- Hg2N3Sc4 (P-3m1): DFT (r2SCAN) volume 14.8 Å³ per atom
- RbAlW2O8 (rubidium aluminum tungstate) (P-3m1): DFT (r2SCAN) volume 16.8 Å³ per atom
- Ag2Ir4NaSc5 (P4/mmm): DFT (r2SCAN) volume 17.9 Å³ per atom
- La2Sc3O7 (C2/m): DFT (r2SCAN) volume 12.9 Å³ per atom
- Cs2Mg2O12RhSb3 (P-4): DFT-PBEsol volume 16.1 Å³ per atom
- BGe15Nb31W (Cm): DFT (r2SCAN) volume 16.9 Å³ per atom
- orthorhombic O3TiY: DFT (r2SCAN) volume 11.5 Å³ per atom [experiment: volume 11.47 Å³/atom (127 K, diffraction)]
- Ba6Ti4Nb4O19 (Fmm2): DFT (r2SCAN) volume 13.8 Å³ per atom